Computed values

MoW3VC4N in Cm, #8, +2.25% [100] uniaxial strain, lateral dimensions fixed by r²SCAN => theoretical band gap 0.00 eV
C36 Co2Ti in P63/mmc, #194, uniaxially strained by -2% along [0001] by PBEsol => theoretical band gap 0.00 eV
cubic SrTiO3 in Pm-3m by PBE => theoretical band gap 1.84 eV [experiment: band gap = 3.1 eV (perovskite, indirect)]
h-BN in P63/mmc, #194 by r²SCAN => theoretical band gap 4.09 eV [experiment: band gap = 5.97 eV (hexagonal, single crystal)]
ZnSiN2 in P3m1, at 3 GPa by GW (G0W0@PBE) => theoretical band gap 1.86 eV
Ga2BAl3N6 in P31m, #157, (0001) in-plane biaxial strain of -2% by PBEsol => theoretical band gap 3.58 eV
NiAs-type BaO in P63/mmc, #194, (0001) in-plane biaxial strain of +1% by PBE+D3(BJ) => theoretical band gap 2.40 eV [experiment: unstrained BaO (rocksalt, Fm-3m): band gap = 4.0 eV]
Sn2Cs2Cl3Br3 in P-4m2, #115 by HSE06@PBE => theoretical band gap 0.80 eV [experiment: CsSnCl1.5Br1.5 (alloy, Pm-3m): band gap = 2.26 eV (diffuse reflectance)]
GeBi4Te7 in P-3m1, -1.5% uniaxial strain along [1-100] by GLLB-SC => theoretical band gap 0.87 eV [experiment: unstrained GeBi4Te7 (P-3m1): band gap = 0.21 eV (electrical resistivity)]
GeGaSbTe4, sheet, +1.2% biaxial strain in its plane by rSCAN => theoretical band gap 0.16 eV
AlGaO3 in Imma, #74, pressurized to 9 GPa by PBE0@PBE => theoretical band gap 5.11 eV [experiment: AlGaO3 (alloy, R-3c): band gap = 6.45 eV (film, XPS energy-loss onset)]
hexagonal CdTe by HSE06 => theoretical band gap 1.44 eV [experiment: CdTe (wurtzite, P63mc): band gap = 1.53 eV (nanostructure, micro-photoluminescence)]
Sc3BSn in Pm-3m by BLYP => theoretical band gap 0.00 eV
Sn3S5Se, atomically thin sheet by PBE => theoretical band gap 1.16 eV
TiO2 in P3221, -1.2% biaxial strain in the (11-20) plane by HSE06 => theoretical band gap 5.18 eV [experiment: unstrained TiO2 (phase not stated): band gap = 3.0 eV (bulk)]
tetragonal PbTiO3 in P4mm, +2.4% biaxial strain in the (001) plane by r2SCAN+rVV10 => theoretical band gap 1.97 eV
ordered Sn0.375Si0.625 in Cmm2, #35, uniaxially strained by +1% along [100] by LDA => theoretical band gap 0.00 eV
NaLiSiH6 in F-43m, +1% uniaxial strain along [111], other dimensions held by PBE => theoretical band gap 1.52 eV
PtZrS4 in C2/m, #12, uniaxially strained by +0.8% along [001] by PBE0@PBE => theoretical band gap 1.75 eV
ordered MoS0.75Te1.25 in Cm, #8 by HSE06@PBE => theoretical band gap 0.66 eV
Cd4Cu4AsP3 in P-43m, #215, fixed Cu4Zn4AsP3 cell by PBEsol => theoretical band gap 0.00 eV
WSiC2 in Pmn21, #31, (010) in-plane biaxial strain of +0.75% by LDA => theoretical band gap 0.00 eV
ordered PtS0.5Se1.5 in P21/m, #11, uniaxially strained by -1% along [001] by PBE+D3(BJ) => theoretical band gap 0.00 eV
In8Te3Se3S2 in P3m1, #156, uniaxially strained by +2.4% along [1-100] by HSE06@PBE (remark: doubtful: the gap is so narrow that the bands may be crossed or inverted) => theoretical band gap 0.03 eV